{"formula": "HfSn2S6", "sg": "P-31m, #162", "case": "atomically thin sheet, 1 layer", "xc": "HISS", "calculated min. direct gap [eV]": 2.541}
{"formula": "HgSnS(11-20) slab", "sg": "P3m1, #156", "case": "9.9 Å film", "xc": "HSE12", "calculated min. direct gap [eV]": 1.825}
{"formula": "HgIn2PbCl4(010) slab", "sg": "C2/m, #12", "case": "10.8 Å film", "xc": "DFT-PBEsol", "calculated min. direct gap [eV]": 1.389}
{"formula": "MgAg2GeSe4(100) slab", "sg": "I-4, #82", "case": "11.9 Å film", "xc": "hybrid DFT (HSE06)", "calculated min. direct gap [eV]": 1.858}
{"formula": "MgZnSe2", "sg": "Pna21", "case": "(100) surface, 10.6 Å film", "xc": "DFT-PBEsol", "calculated min. direct gap [eV]": 2.184}
{"formula": "Mg2Al2Se3Te2", "sg": "P-3m1", "xc": "GAM", "calculated min. direct gap [eV]": 2.137}
{"formula": "Ge3AsP2", "sg": "C2/m", "xc": "DFT (LDA)", "calculated min. direct gap [eV]": 0.598}
{"formula": "In5GaTeSe5", "sg": "Cm, #8", "case": "atomically thin sheet, 1 layer", "xc": "HISS", "calculated min. direct gap [eV]": 2.457, "hole effective mass mh* harmonically averaged over directions [m_0]": 0.283}
{"formula": "SnGe3Se3Te(11-20) slab", "sg": "R3m, #160", "case": "10.1 Å film", "xc": "DFT (LDA)", "calculated min. direct gap [eV]": 0.806}
{"formula": "Na2LiRhH6(110) slab", "sg": "Fm-3m, #225", "case": "7.6 Å film", "xc": "HSEsol", "calculated min. direct gap [eV]": 3.773}
{"formula": "AsSBr", "sg": "P21/m", "case": "sheet, 2 layers", "xc": "HISS", "calculated min. direct gap [eV]": 2.413}
{"formula": "LaY2ScO6(010) slab", "sg": "Cm, #8", "case": "7.4 Å film", "xc": "hybrid DFT (HSE06)", "calculated min. direct gap [eV]": 4.124}
{"formula": "RbKS", "sg": "Pnma", "case": "(010) surface, 9.9 Å film", "xc": "MGGAC", "calculated min. direct gap [eV]": 2.647}
{"formula": "Cu2GeSeTe2(100) slab", "sg": "Imm2, #44", "case": "6.4 Å film", "xc": "hybrid DFT (HSE06)", "remark": "doubtful", "calculated min. direct gap [eV]": 0.213}
{"formula": "Ge5S2Se2Te", "sg": "R3m, #160", "xc": "HSE12+SOC", "calculated min. direct gap [eV]": 1.008, "hole effective mass mh* harmonically averaged over directions [m_0]": 0.352}
{"formula": "In2Ga6Se7S", "sg": "Cm, #8", "xc": "HISS", "calculated min. direct gap [eV]": 2.120}
{"formula": "La2Zr2O5Te2(101) slab", "sg": "I4/mmm, #139", "case": "12.2 Å film", "xc": "hybrid DFT (HSE06)", "calculated min. direct gap [eV]": 1.578}
{"formula": "MgScGa", "case": "(110)-oriented film, about 9 Å thick", "xc": "hybrid DFT (HSE06)", "calculated min. direct gap [eV]": 0.440}
{"formula": "SrGe2P2", "sg": "R-3m, #166", "case": "atomically thin sheet, 2 layers", "xc": "HISS", "calculated min. direct gap [eV]": 0.652}
{"formula": "NaLi4NBr2(11-20) slab", "sg": "R-3m, #166", "case": "3.8 Å film", "xc": "hybrid DFT (HSE06)", "calculated min. direct gap [eV]": 2.062}
{"formula": "LaScO3(11-20) slab", "sg": "P-6m2, #187", "case": "14.8 Å film", "xc": "HISS", "calculated min. direct gap [eV]": 3.074, "experimental value": "bulk LaScO3 (Pnma): band gap 6.0 eV (onset of optical conductivity)"}
{"formula": "Cd2HgS2Te(100) slab", "sg": "I-4m2, #119", "case": "4.3 Å film", "xc": "sX-LDA", "calculated min. direct gap [eV]": 1.715}
{"formula": "W2S3Te", "sg": "Cm", "case": "sheet, 2 layers", "xc": "r²SCAN-L", "calculated min. direct gap [eV]": 0.749}
{"formula": "B4CO4", "case": "(110)-oriented film, about 12 Å thick (on the ordered crystal's own axes)", "xc": "hybrid DFT (HSE06)", "calculated min. direct gap [eV]": 6.352}
{"formula": "TlHCl2", "sg": "P21/m, #11", "case": "atomically thin sheet, 3 layers", "xc": "HISS+SOC", "calculated min. direct gap [eV]": 4.290}
{"formula": "Zn2Sn2GeO8(100) slab", "sg": "C2/m, #12", "case": "15.6 Å film", "xc": "HSE06@PBE", "calculated min. direct gap [eV]": 3.624}
{"formula": "Bi2O2Se", "sg": "C2/c, #15", "xc": "HISS", "calculated min. direct gap [eV]": 2.427}
{"formula": "CuGa2AsSe2", "sg": "Cmc21", "xc": "SOGGA", "calculated min. direct gap [eV]": 0.240}
{"formula": "Nb2Sn3S10", "sg": "C2/m, #12", "case": "atomically thin sheet, 1 layer", "xc": "DFT (r2SCAN)", "calculated min. direct gap [eV]": 0.371}
{"formula": "Cd3HgSe4", "sg": "Pmc21, #26", "xc": "HSE12s", "calculated min. direct gap [eV]": 1.228}
{"formula": "YScIn2N4", "sg": "P4mm", "case": "(110) surface, 7.0 Å film", "xc": "HSE12s", "calculated min. direct gap [eV]": 1.845}
{"formula": "SrB2C2(101) slab", "sg": "I4/mcm, #140", "case": "8.9 Å film", "xc": "hybrid DFT (HSE06)", "calculated min. direct gap [eV]": 1.091}